First-principles data

We ran DFT (PBEsol) on MgTa<sub>2</sub>O<sub>6</sub> (magnesium tantalate) (Imm2) and found that its average volume per atom is 12.1 Å³/atom. As measured, MgTa2O6 (P42/mnm) has a volume of 11.38 Å³/atom (diffraction).
We ran BEEF-vdW on Ti<sub>3</sub>Sn (Pm-3m) (+0.8% (001) biaxial strain) and found that its DOS near E<sub>F</sub> (about ±0.2 eV) is 1.537 states/eV per atom, its mean Fermi speed is 1.900 10⁵ m/s, its elastic strain energy is 0.302 meV atom⁻¹ and its half-trace of the in-plane stress tensor (compression negative) is 0.275 GPa.
When ordered ZrAs<sub>0.5</sub>P<sub>0.5</sub> (R3m) is calculated with hybrid DFT (HSE06) (remark: doubtful: it includes the strain energy of another functional's geometry), the formation energy per atom is -1.48 eV/atom.
We ran DFT (r2SCAN) on Li<sub>2</sub>ScTlS<sub>2</sub>Se<sub>2</sub> (P1) (-2.25% uniaxial strain parallel to [010]) and found that its average volume per atom is 24.9 Å³/atom.
We ran SOGGA11 on Ru<sub>2</sub>CoPtNi<sub>2</sub>Al<sub>6</sub> (I4mm) and found that its net spin moment is 0.03 μ_B/atom.
We ran DFT (r2SCAN) on TaTi<sub>2</sub>Al<sub>4</sub> (I4/mmm) and found that its DOS near E<sub>F</sub> (about ±0.2 eV) is 0.526 states/eV per atom.
We ran hybrid DFT (HSE06) on OsPd<sub>5</sub> (Cmmm) and found that its average volume per atom is 14.6 Å³/atom.
When TaP4 (C2/c) is calculated with DFT (PBEsol), the DOS near E<sub>F</sub> (about ±0.2 eV) is 0.368 states/eV per atom, the Hill shear modulus is 61.63 GPa, the E<sub>Hill</sub> is 160.4 GPa, the ν<sub>VRH</sub> is 0.301, the polycrystalline longitudinal sound velocity is 6.017 km/s and the aggregate shear-wave velocity V<sub>S</sub> is 3.210 km/s.
When In<sub>4</sub>As<sub>3</sub>N (Pm-3m) is calculated with DFT (PBEsol), the DOS near E<sub>F</sub> (about ±0.4 eV) is 0.499 states/eV per atom and the maximum zone-centre vibrational frequency of the computational cell is 209.3 cm-1.
When Sc2InGaN4 (R3m) is calculated with GW (G₀W₀@r2SCAN), the calculated band gap is 2.03 eV.
When Os<sub>2</sub>B<sub>3</sub> (P6<sub>3</sub>/mmc) is calculated with DFT (r2SCAN), the ρ(300 K) is 9.9 μΩ cm.
We ran DFT (r2SCAN) on VAg<sub>3</sub> (Pm-3m) and found that its mass density is 8.986 g/cc, its mean NN distance is 2.903 Å, its unit-cell edge length a is 4.106 Å and its average nearest-neighbor distance at the 12-coordinate Ag site is 2.903 Å.
When CaPdLiZn (R3m) is calculated with hybrid DFT (HSE06), the calculated band gap is 0.00 eV.
When ordered Hf<sub>0.5</sub>Ti<sub>0.5</sub>O<sub>2</sub> (I4<sub>1</sub>md) (+3.6% [001] uniaxial strain, lateral dimensions fixed) is calculated with hybrid DFT (HSE06), the calculated minimum direct energy gap is 4.030 eV, the elastic strain energy is 22.28 meV atom⁻¹ and the longitudinal stress in uniaxial tension (+) or compression (−) is 16.54 GPa.
We ran DFT (r2SCAN) on MgGa<sub>2</sub>GeN<sub>4</sub> (I-42m) and found that its orientationally averaged effective hole mass (harmonic average) is 0.560 mₑ.
We ran SOGGA on CuGe2Sb2As (Cm) and found that its average volume per atom is 25.0 Å³/atom.